Benchmark for C4H12N2S2Zn (C2/c)

### Volume
| source | value | notes |
|---|---|---|
| r²SCAN+rVV10 | 9.72 Å³/atom | calculated |
| measured | 10.34 Å³/atom | 295 K, diffraction |